| Compound | Symmetry | System | Functional | Remark | net magnetic moment μ [μB per atom] | experimental value |
|---|---|---|---|---|---|---|
| Ni9PtFeMn | P4mm, tetragonal | (110)-plane biaxial strain: -0.8% | PBEsol | - | 0.99 | - |
| cubic TiEuO3 | - | uniaxial [110] strain of -1% | PBE | - | 1.37 | unstrained TiEuO3 (I4/mcm): saturation moment per atom = 1.386 μB (powder, in a saturating field, 1.3 K, saturation magnetisation above 1.4 T) |
| NbCrN2 | Fd-3m, cubic | - | PBEsol | - | 0.53 | - |
| RuSnSr2O6 | I4/m, tetragonal | - | r²SCAN | - | 0.20 | - |
| Li4Nb3Mn3Te2O16 | Cm | -2.4% uniaxial strain along [010] | r²SCAN | not the ground state | 0.52 | - |
| TiGaCl6 | R3 | - | optB88-vdW | - | 0.12 | - |
| LaTbTe6 | - | 2D form | PBEsol | - | 0.76 | - |
| VSeS | P-6m2, hexagonal | at the lattice parameters of WSeS | HSE03 | - | 0.33 | - |
| cubic CaRuO3 | Pm-3m | at 2.5 GPa | PBE | - | 0.34 | - |
| CuRuLa2Sb4 | P-4m2, tetragonal | (100)-plane biaxial strain: +1% | PBEsol | - | 0.00 | - |
| CoHgOSe | P3m1, trigonal | - | PBE | not the ground state | 0.54 | - |
| Mn2ZnSe4 | Fd-3m, cubic | - | PBEsol | - | 1.08 | - |
| Ni3Fe3AsP2 | Pm, monoclinic | - | PBE | - | 0.40 | - |
| Pb3FeS4 | Cmmm, orthorhombic | - | PBEsol | - | 0.50 | - |
| FeKCl3 | Pnma, orthorhombic | (010)-plane biaxial strain: +1.5% | PBEsol | - | 0.80 | - |
| FeSrCO2 | P4/mmm, tetragonal | (100)-plane biaxial strain: +2.4% | PBEsol | - | 0.35 | - |
| Ru2LaKO6 | P4/mmm, tetragonal | under uniaxial strain of +2.4% in the [001] direction, other dimensions fixed | PBE | doubtful | 0.23 | - |
| colquiriite-type CrCaLiF6 | - | - | HSE06 | - | 0.33 | - |
| Ba3CaMn4O12 | P-3m1 | - | PBEsol+U | not the ground state | 0.60 | - |
| Ni5PtMn2 | P4/mmm, tetragonal | - | rSCAN | - | 1.37 | - |
| B2 CoTi | - | - | r²SCAN | - | 0.44 | - |
| V2FeCuO6 | R3, rhombohedral | - | r²SCAN | - | 0.68 | - |
| VTiO4 | I-4m2, tetragonal | (001)-plane biaxial strain: +3.6% | PBE | - | 0.16 | - |
| Ga2Pt4FeRe | R-3m, rhombohedral | - | PBEsol | doubtful | 0.32 | - |
| HfTi2VO8 | P2 | - | PBE+U | - | 0.08 | - |
| NiMnInAl | P4/mmm, tetragonal | (001)-plane biaxial strain: +2% | PBEsol | - | 0.62 | - |
| spinel Cr2ZnO4 | - | (001)-plane biaxial strain: -1.2% | LDA+U | not the ground state | 0.86 | - |
| AlFeBi2O6 | R3, rhombohedral | uniaxial [0001] strain of +3% | LDA+U | - | 0.50 | - |
| L10 FePt | P4/mmm | - | PBE | - | 1.64 | net moment = 1.7 μB/atom |
| V3Sb2Se3 | P-62m, hexagonal | at the lattice parameters of V3As2Se3 | PBE | - | 0.41 | - |
| PtRuMn2Sb2 | Pmn21, orthorhombic | - | optB88-vdW | - | 1.08 | - |
| Ruddlesden-Popper Mn2Sr3O7 | - | - | PBEsol | - | 0.50 | - |